[PBEsol] monoclinic Co2V2O7 (No. 15): cell volume per atom = 12.8 Å³ per atom; vs measured: Co2V2O7 (P21/c): volume 11.71 Å³/atom (diffraction)